Simulation summary

When Na2YAuCl6 [Fm-3m] (at 6 GPa) is calculated with optB88-vdW, the V/N is 25.8 Å^3/atom. We ran PET-OMAD-S+D3(BJ) (machine-learned potential) on SiS2 [P21/c] and found that its V/N is 20.9 Å^3/atom. When SiS2 (I-42d) is measured, the volume is 21.34 Å³/atom (diffraction).